Computed values

Sc2ZnIn (Fm-3m) by BEEF-vdW → cell volume per atom 21.0 Å3/atom
orthorhombic ordered Mg0.2Hg0.4Zn0.4S (Imm2) by r²SCAN+SOC → cell volume per atom 22.5 Å3/atom
rhombohedral NaH3N3C3O3Cl (R3m), -2.25% biaxial strain in the (0001) plane by DFT-PBEsol → cell volume per atom 13.6 Å3/atom
MnFe5 (F-43m), at 5 GPa by DFT (r2SCAN) → cell volume per atom 11.9 Å3/atom
tetragonal V3Ta2MoC6 (P4mm) by r²SCAN+SOC → cell volume per atom 10.0 Å3/atom
tetragonal BaPdInAl2 (I4mm) by DFT (r2SCAN) → cell volume per atom 24.0 Å3/atom
rhombohedral CaHgAsCl (R-3m) by LDA+U → cell volume per atom 23.3 Å3/atom
zinc-blende ZnO, -0.8% uniaxial strain along [110] by hybrid DFT (HSE06) → cell volume per atom 11.9 Å3/atom [experiment: unstrained ZnO (P63mc): volume 11.90 Å³/atom (298 K, diffraction)]
tetragonal ordered SnS0.5Se0.5 (I4_1/amd) by PET-MAD-S 1.6 (machine-learned potential) → cell volume per atom 26.1 Å3/atom
Ga7As2Sb5 (R3m) by PET-OMAD-S+D3(BJ) (machine-learned potential) → cell volume per atom 25.9 Å3/atom
trigonal CuIn2SnBi (P3m1) by MACE-MPA-0 (machine-learned potential) → cell volume per atom 26.6 Å3/atom
orthorhombic RbNa2AgO2 (Pnnm) by DFT (r2SCAN) → cell volume per atom 18.9 Å3/atom
tetragonal Ni8Sn (I4/mmm) by hybrid DFT (HSE06) (remark: doubtful: it relaxed to a cell whose proportions differ from the given one's by over 8%) → cell volume per atom 12.0 Å3/atom
tetragonal ordered Mg0.5Zn0.5O (P4/mmm), +3% uniaxial strain along [110] by rigid-ion Morse (force field) → cell volume per atom 9.4 Å3/atom
Sr2Ca4TeSe5 (C2) by vdW-DF-C09 → cell volume per atom 27.9 Å3/atom
tetragonal Ag2Si (P4/nmm) by PET-OMAD-S (machine-learned potential) → cell volume per atom 16.8 Å3/atom
rhombohedral ordered ZnS0.6Se0.2Te0.2 (R3m), +1.5% biaxial strain in the (10-10) plane by DFT (r2SCAN) → cell volume per atom 22.3 Å3/atom
rhombohedral ordered CdSe0.25Te0.75 (R-3m) by DFT (r2SCAN) → cell volume per atom 26.8 Å3/atom
α-Ge3N4, +2.4% biaxial strain in the (11-20) plane by DFT-PBEsol → cell volume per atom 12.8 Å3/atom
trigonal Zr3MoIn2C2 (P3m1) by PET-MAD-S 1.6 (machine-learned potential) → cell volume per atom 17.4 Å3/atom
InPb (Fddd) by HISS → cell volume per atom 28.7 Å3/atom
CsCl-type RuSi, -2.4% uniaxial strain along [111] by hybrid DFT (HSE06) → cell volume per atom 12.1 Å3/atom
TiV2C (Cmcm) by hybrid DFT (HSE06) → cell volume per atom 11.3 Å3/atom
tetragonal Ga2Te3 (I4_1md), +0.75% biaxial strain in the (001) plane by rev-vdW-DF2 → cell volume per atom 36.2 Å3/atom
BaAuZn3 (I4mm) by PET-MAD-S 1.6 (machine-learned potential) → cell volume per atom 22.3 Å3/atom
Ga2AlBN4 (P-42m), +1.5% biaxial strain in the (001) plane by PBEsol+D3 → cell volume per atom 9.8 Å3/atom
monoclinic NaSbS2 (Pm) by PET-OMat-S (machine-learned potential) → cell volume per atom 24.9 Å3/atom [experiment: NaSbS2 (P-1): volume 23.95 Å³/atom (diffraction)]
tetragonal AlBN2 (P-4m2), +0.75% biaxial strain in the (110) plane by PET-MAD-S 1.6 (machine-learned potential) → cell volume per atom 8.1 Å3/atom
rhombohedral Al4NP3 (R3m) by r²SCAN+D3(BJ)-ATM → cell volume per atom 17.7 Å3/atom
hexagonal Ti4Cd3 (P6/mmm) by DFT (r2SCAN) (remark: doubtful) → cell volume per atom 18.7 Å3/atom
cubic LiCa4B3N6 (Im-3m) by SCAN → cell volume per atom 12.6 Å3/atom [experiment: volume 12.86 Å³/atom (diffraction)]
Mg2CdZnO4 (P-42m) by r²SCAN+D3(BJ)-ATM → cell volume per atom 12.7 Å3/atom